Calculated properties

We ran DFT (PBEsol) on ZrTa₃Si₄ [Pm, #6] and found that its density is 9.975 g/cm³, its mean distance to the nearest neighbour is 2.515 Å, its lattice constant a is 5.040 Å, its lattice constant b is 3.779 Å, its lattice constant c is 6.524 Å and its β of the conventional cell is 90.73 °.
We ran DFT (PBE) on PtTi₃GeSi₃ [Pm, #6] and found that its density is 6.395 g/cm³, its mean distance to the nearest neighbour is 2.554 Å, its lattice constant a is 5.877 Å, its lattice constant b is 3.238 Å, its lattice constant c is 6.763 Å and its β of the conventional cell is 90.26 °.
We ran DFT (PBEsol) on beta-HgS [F-43m] and found that its density is 7.582 g/cm³ and its lattice constant a is 5.885 Å. Experiment gives it a density of 7.73 g/cm³ (β (black), powder) and a = 5.85 Å (zincblende, 300 K).
We ran rVV10 on In2B2N3As [Pmm2] and found that its density is 4.409 g/cm³, its mean distance to the nearest neighbour is 1.852 Å, its lattice constant a is 3.453 Å, its lattice constant c is 5.763 Å and its mean distance from the In site to its 3 nearest neighbours is 1.958 Å.
When BaMn₂Bi₂ [I4/mmm, #139] is calculated with DFT (PBEsol) (remark: not the ground state), the density is 8.133 g/cm³, the mean distance to the nearest neighbour is 2.935 Å, the lattice constant a is 4.534 Å, the lattice constant c is 13.21 Å and the mean distance from the Bi site to its 4 nearest neighbours is 2.758 Å. When BaMn2Bi2 (I4/mmm) is measured, a = 4.49, c = 14.687 Å (ThCr2Si2-type tetragonal, 300 K, powder XRD).
When Nb₂CN [Cmmm, #65] (Cmmm ordering) is calculated with DFT (PBEsol), the density is 8.170 g/cm³, the mean distance to the nearest neighbour is 2.178 Å, the lattice constant a is 4.409 Å, the lattice constant b is 13.28 Å and the lattice constant c is 4.413 Å.
We ran DFT (PBEsol) on fluorite-type NiSi₂ (+1.2% uniaxial strain parallel to [001]) and found that its density is 4.864 g/cm³, its mean distance to the nearest neighbour is 2.335 Å, its shortest distance from Si to its first shell of neighbours is 2.335 Å, its longest distance from Si to its first shell of neighbours is 2.335 Å and its mean transverse strain is -0.499 %. Measurements on unstrained NiSi2 (Fm-3m) find a density of 4.83 g/cm³.
We ran PBE+D3(BJ) on GeSnO2 [P21/m] (at 9 GPa) and found that its density is 6.760 g/cm³, its mean distance to the nearest neighbour is 2.020 Å and its mean distance from the Ge site to its 4 nearest neighbours is 2.035 Å.
When SrCdAsCl [Pmm2, #25] is calculated with DFT (PBEsol), the density is 4.988 g/cm³, the mean distance to the nearest neighbour is 2.870 Å, the lattice constant a is 4.093 Å, the lattice constant b is 6.253 Å, the lattice constant c is 4.037 Å and the mean distance from the Cl site to its 4 nearest neighbours is 2.875 Å.
We ran DFT-LDA on Ba2LaAl3O9 [P-3m1] and found that its density is 6.297 g/cm³, its mean distance to the nearest neighbour is 2.067 Å, its lattice constant a is 5.421 Å, its lattice constant c is 6.615 Å and its mean distance from the Al site to its 6 nearest neighbours is 1.915 Å.
We ran PBE+D3(BJ) on In4Te2SeS [P3m1] (remark: doubtful) and found that its density is 5.486 g/cm³.
We ran DFT (PBEsol) on MoCoNi [I4mm, #107] and found that its density is 9.940 g/cm³, its mean distance to the nearest neighbour is 2.493 Å, its lattice constant a is 2.592 Å, its lattice constant c is 10.62 Å and its mean distance from the Mo site to its 12 nearest neighbours is 2.595 Å.